{"formula": "rhombohedral Na3TlLa4Se8", "sg": "R-3m", "xc": "an optimally tuned hybrid with spin-orbit coupling", "calculated band gap [eV]": 2.2}
{"formula": "monoclinic CsPdSe", "sg": "P2_1/c", "xc": "HSE06 hybrid DFT", "calculated band gap [eV]": 0.8}
{"formula": "rhombohedral TlGa12As13", "sg": "R3", "xc": "DD-RSH-CAM with spin-orbit coupling", "calculated band gap [eV]": 1.1}
{"formula": "Hf3Ge2", "sg": "Cmmm", "xc": "r2SCAN meta-GGA", "calculated band gap [eV]": 0.0, "experimental value": "Hf3Ge2 (P4/mbm): band gap 0 eV (metallic, no gap)"}
{"formula": "MnCr2N3", "sg": "P6322", "xc": "r2SCAN meta-GGA", "calculated band gap [eV]": 0.0}
{"formula": "orthorhombic SrLaInS4", "sg": "Pnma", "xc": "HSE06 hybrid DFT", "calculated band gap [eV]": 2.7}
{"formula": "orthorhombic InHF2", "sg": "Pnma", "xc": "G0W0 with spin-orbit coupling", "calculated band gap [eV]": 4.7}
{"formula": "ThZnAsN", "sg": "P63mc", "xc": "HSE06 hybrid DFT", "calculated band gap [eV]": 1.1}
{"formula": "SiO2", "sg": "C2/m", "xc": "r2SCAN meta-GGA", "calculated band gap [eV]": 6.6, "experimental value": "SiO2 (quartz, P3121): band gap 9.0 eV (approximate)"}
{"formula": "orthorhombic Cs3SbSe4", "sg": "Pnma", "xc": "HSE06+D3", "calculated band gap [eV]": 2.6}
{"formula": "Bi2HgO4", "sg": "P21/c", "xc": "r²SCAN+rVV10", "calculated band gap [eV]": 2.4}
{"formula": "monoclinic BeSnAsP", "sg": "Cc", "xc": "HSE06 hybrid DFT", "calculated band gap [eV]": 1.4}